Task: estimate the r2SCAN+U and HSE06 result for nickel sulphate (Cmcm).
Answer: high-frequency dielectric constant ε$_∞$ 2.99, ε$_0$ − ε$_∞$ 3.33, refraction index 1.73, birefringence δ 0.024, electronic zero-frequency reflectivity R(0) 0.071 and electronic contribution to the polarizability 6.11 Å³ per formula unit
In experiments on it, the refractive index is 1.723 (powder, at 589 nm, greatest principal value, grain immersion in white light).

Task: estimate the HSE06 result for Pt$_4$Ti$_3$Sb$_4$ (I$\bar{4}$2m).
Answer: high-frequency dielectric constant ε$_∞$ 16.5, refraction index 4.06, birefringence δ 0.096, electronic zero-frequency reflectivity R(0) 0.366 and electronic contribution to the polarizability 46.9 Å³ per formula unit

Task: estimate the HSE06 result for double perovskite HfMgLa$_2$O$_6$.
Answer: high-frequency dielectric constant ε$_∞$ 4.09, refraction index 2.02, birefringence δ 0.039, electronic zero-frequency reflectivity R(0) 0.115 and electronic contribution to the polarizability 15.9 Å³ per formula unit

Task: estimate the r2SCAN and r2SCAN+rVV10 result for Ag(C$_4$H$_4$N$_2$)(NO$_2$) (C2/c).
Answer: high-frequency dielectric constant ε$_∞$ 3.31, ε$_0$ − ε$_∞$ 2.02, refraction index 1.82, birefringence δ 0.331, electronic zero-frequency reflectivity R(0) 0.084 and electronic contribution to the polarizability 14.8 Å³ per formula unit

Task: estimate the HSE06 result for Ba$_2$LiB$_5$O$_{10}$ (P2$_1$/m).
Answer: high-frequency dielectric constant ε$_∞$ 2.73, refraction index 1.65, birefringence δ 0.035, electronic zero-frequency reflectivity R(0) 0.061 and electronic contribution to the polarizability 18.3 Å³ per formula unit

Task: estimate the HSE06 result for ZnC$_4$N$_2$H$_4$I$_2$ (P2$_1$/m).
Answer: high-frequency dielectric constant ε$_∞$ 3.24, refraction index 1.80, birefringence δ 0.216, electronic zero-frequency reflectivity R(0) 0.082 and electronic contribution to the polarizability 21.8 Å³ per formula unit

Q: What does r2SCAN and HSE06 give for Cu$_3$GeO$_{10}$P$_2$ (P2$_1$/m)?
A: The high-frequency dielectric constant ε$_∞$ is 3.22, the ε$_0$ − ε$_∞$ is 4.56, the refraction index is 1.80, the birefringence δ is 0.079, the electronic zero-frequency reflectivity R(0) is 0.081 and the electronic contribution to the polarizability is 18.3 Å³ per formula unit.

Q: What does HSE06 give for Cr$_5$TlS$_8$ (C2/m)?
A: The high-frequency dielectric constant ε$_∞$ is 8.70, the refraction index is 2.95, the birefringence δ is 0.254, the electronic zero-frequency reflectivity R(0) is 0.244 and the electronic contribution to the polarizability is 44.6 Å³ per formula unit.

Q: What does r2SCAN and r2SCAN+rVV10 give for antimony(III) selenide (C2/m)?
A: The high-frequency dielectric constant ε$_∞$ is 17.7, the ε$_0$ − ε$_∞$ is 57.9, the refraction index is 4.21, the birefringence δ is 0.910, the electronic zero-frequency reflectivity R(0) is 0.380 and the electronic contribution to the polarizability is 28.1 Å³ per formula unit.
Experiment gives Sb2Se3 (Pnma) an electronic permittivity of 13.7 (in the basal plane). Experiment gives Sb2Se3 (amorphous) a refractive index of 4.013 (at 633 nm, ellipsometry).

Q: What does r²SCAN give for hexagonal lanthanum(III) oxide (P$\bar{3}$m1)?
A: The high-frequency dielectric constant ε$_∞$ is 4.45, the ε$_0$ − ε$_∞$ is 21.7, the refraction index is 2.11, the birefringence δ is 0.027, the electronic zero-frequency reflectivity R(0) is 0.127 and the electronic contribution to the polarizability is 10.5 Å³ per formula unit.
As measured, it has an electronic permittivity of 4 (from refractive index squared) and a refractive index of 2.03 (at 589 nm, only one index listed).

Q: What does r²SCAN give for Ba6SrZr(BO3)6 (R-3)?
A: The high-frequency dielectric constant ε$_∞$ is 3.16, the ε$_0$ − ε$_∞$ is 8.76, the refraction index is 1.78, the birefringence δ is 0.014, the electronic zero-frequency reflectivity R(0) is 0.078 and the electronic contribution to the polarizability is 46.8 Å³ per formula unit.

Task: estimate the r2SCAN and HSE06 result for Cu$_2$Ca$_3$SrO$_6$ (Cm).
Answer: high-frequency dielectric constant ε$_∞$ 4.18, ε$_0$ − ε$_∞$ 8.74, refraction index 2.04, birefringence δ 0.310, electronic zero-frequency reflectivity R(0) 0.118 and electronic contribution to the polarizability 19.1 Å³ per formula unit

Task: estimate the HSE06 result for FeCa$_5$O$_6$ (C2/m).
Answer: high-frequency dielectric constant ε$_∞$ 3.55, refraction index 1.88, birefringence δ 0.006, electronic zero-frequency reflectivity R(0) 0.094 and electronic contribution to the polarizability 17.3 Å³ per formula unit

Task: estimate the PBEsol+U result for Ru$_3$Cu$_2$O$_8$ (C2/m).
Answer: high-frequency dielectric constant ε$_∞$ 11.4, ε$_0$ − ε$_∞$ 4.69, refraction index 3.38, birefringence δ 0.727, electronic zero-frequency reflectivity R(0) 0.295 and electronic contribution to the polarizability 26.4 Å³ per formula unit

Task: estimate the HSE06 result for RuRhSr$_2$O$_6$ (R$\bar{3}$).
Answer: high-frequency dielectric constant ε$_∞$ 8.37, refraction index 2.89, birefringence δ 0.044, electronic zero-frequency reflectivity R(0) 0.237 and electronic contribution to the polarizability 20.6 Å³ per formula unit

Q: What does HSE06 give for α-MgCl2 (R-3m)?
A: The high-frequency dielectric constant ε$_∞$ is 2.75, the refraction index is 1.66, the birefringence δ is 0.069, the electronic zero-frequency reflectivity R(0) is 0.061 and the electronic contribution to the polarizability is 5.84 Å³ per formula unit.
As measured, MgCl2 (R-3m) has a refractive index of 1.59 (298 K).